First-principles data

- rhombohedral NaY2CuS4 (R3m, no. 160): r2SCAN meta-GGA average volume per atom 21 Å³ per atom
- monoclinic thiodithiazyl dichloride (N2S3Cl2) (P2_1, no. 4): r2SCAN+D4 computed bandgap energy 2.1 eV
- rhombohedral Eu2AlTaO6 (R-3, no. 148): r2SCAN meta-GGA average volume per atom 12 Å³ per atom
- Ta4MnFe3 (P4/mmm): r2SCAN meta-GGA magnetization M 0.4 μ_B/atom
- orthorhombic BiCuSCl2 (Cmcm, no. 63): r2SCAN+D4 magnetization M 0.0 μ_B/atom
- CsFeP (P4/nmm): DFT (PBE) formation enthalpy -0.4 eV atom⁻¹
- monoclinic NaCrTiO4 (P2_1/m, no. 11): r2SCAN+rVV10 bulk modulus K 91 GPa
- LuNiO3 (Pnma): r2SCAN meta-GGA bulk modulus K 208 GPa
- tetragonal YbBrF (P4/nmm, no. 129): r2SCAN+D4 computed bandgap energy 0.9 eV
- cubic Sr2InNbO6 (Fm-3m, no. 225): r2SCANh computed bandgap energy 5.1 eV
- tetragonal LaPd2Si2 (I4/mmm, no. 139): r2SCAN meta-GGA magnetization M 0.0 μ_B/atom
- orthorhombic KAuSe (Cmcm, no. 63): DFT (PBE) computed lowest direct bandgap 1.99 eV
- In2Se3 (R3m): r2SCAN+rVV10 average volume per atom 27 Å³ per atom; vs observed: volume 27.25 Å³/atom (diffraction)
- monoclinic NaLiGeS3 (Cc, no. 9): r2SCAN+rVV10 magnetization M 0.0 μ_B/atom
- tetragonal thallium monoselenide (TlSe) (I4/mcm, no. 140): HSE06+D3 magnetization M 0.0 μ_B/atom
- triclinic TiVF6 (P-1, no. 2): r2SCAN+U magnetization M 0.4 μ_B/atom
- Tl2HfSe3 (P21/m): DFT (PBE) formation enthalpy -0.9 eV atom⁻¹
- hexagonal Sc3SnB5 (P-6m2, no. 187): DFT (PBE) bulk modulus K 138 GPa
- NiIr4 (I4/mmm): r2SCAN meta-GGA average volume per atom 13 Å³ per atom
- double perovskite cesium sodium lanthanum chloride: r2SCAN+rVV10 formation enthalpy -2.5 eV atom⁻¹; vs observed: formation enthalpy -2391 kJ/mol (ideal cryolite (elpasolite), cubic, single crystal, 298 K, solution calorimetry with thermochemical cycle)
- Tl3GdO4 (R-3m): r2SCAN meta-GGA formation enthalpy -1.6 eV atom⁻¹
- hexagonal lanthanum bromide (P6_3/m, no. 176): HSE06 hybrid DFT computed lowest direct bandgap 4.63 eV; vs observed: band gap 5.9 eV
- tetragonal BaCu2O2 (I4_1/amd, no. 141): r2SCAN meta-GGA average volume per atom 16 Å³ per atom; vs observed: volume 16.48 Å³/atom (diffraction)
- Mg2HfTiO6 (R3): HSE06 with spin-orbit coupling computed bandgap energy 5.6 eV